DFT results

CaBe2AsP [C2/m, #12] / GGA-PBE / formation energy: -0.68 eV/atom
SnPtS2TeSe, two-dimensional (2D) nanosheet / LAK (remark: doubtful: it includes the strain energy of another functional's geometry) / formation energy: -0.29 eV/atom
Ca2TiNbO6 [P4/mmm, #123] / GGA-PBEsol / formation energy: -3.03 eV/atom
BaCP2 [R-3m, #166] / GGA-PBE (remark: doubtful: it includes the strain energy of another functional's geometry) / formation energy: -0.19 eV/atom
HfZrI8 [P2, #3] / PET-MAD-S 1.6+D3(BJ) (machine-learned potential) / formation energy: -1.35 eV/atom
WMo2Re2S10 [Cm, #8] / PBE+D3(BJ) / formation energy: -0.78 eV/atom
In3Al2GaN6 [C2/m, #12] / r²SCAN / formation energy: -0.35 eV/atom
Mg6SSe2Te3 [Cm, #8] / GGA-PBE / formation energy: -1.06 eV/atom
gallium antimonide (GaSb) [I-4m2, #119] / GGA-PBE / formation energy: 0.03 eV/atom; vs measured: GaSb (zincblende, F-43m): formation enthalpy = -44 kJ/mol (298 K)
SnTiO4 [Pmmm, #47] / r²SCAN / formation energy: -2.56 eV/atom
RbKAl2F8 [Cmmm] / MS2 (remark: doubtful: it includes the strain energy of another functional's geometry) / formation energy: -3.27 eV/atom
Sc2InGa2N5 [Cm, #8] / GGA-PBE / formation energy: -0.63 eV/atom
1T-niobium disulfide, two-dimensional (2D) nanosheet, 1 layer thick / PET-OMat-S (machine-learned potential) (remark: doubtful: it includes the strain energy of another functional's geometry) / formation energy: -0.98 eV/atom
HfZrAu4 [C2/m] / PET-OMAD-S (machine-learned potential) / formation energy: -0.63 eV/atom
rhombohedral indium oxide / MACE-MPA-0 (machine-learned potential) / formation energy: -1.72 eV/atom; vs measured: formation enthalpy = -1.9193 eV/atom (α, 298 K)
In3GaSb2P2 [Amm2] / WC (remark: doubtful: it includes the strain energy of another functional's geometry) / formation energy: -0.10 eV/atom
MoReSe4 [Cm] / DFT-LDA (remark: doubtful: it includes the strain energy of another functional's geometry) / formation energy: -0.45 eV/atom
RuCoAl2 [R-3m, #166] / MACE-MPA-0 (machine-learned potential) / formation energy: -0.63 eV/atom
ReSTe [R3m] / PBE+D3(BJ) / formation energy: -0.09 eV/atom
rock-salt zirconium nitride [Fm-3m, #225] / PET-MAD-S 1.6 (machine-learned potential) / formation energy: -1.98 eV/atom; vs measured: formation enthalpy = -365.3 kJ/mol (298 K, NIST-JANAF thermochemical tables)
orthorhombic germanium selenide / DFT-LDA / formation energy: -0.23 eV/atom; vs measured: formation enthalpy = -0.26066 eV/atom (298.15 K)
luzonite-type In3GaAs4 [P-43m, #215] / DFT-LDA / formation energy: -0.23 eV/atom
Mo4S3Te5 [Pm] / MACE-MPA-0 (machine-learned potential) (remark: doubtful: it includes the strain energy of another functional's geometry) / formation energy: -0.37 eV/atom
PdPt2Co3O6 [C2/m] / DFT-LDA / formation energy: -1.19 eV/atom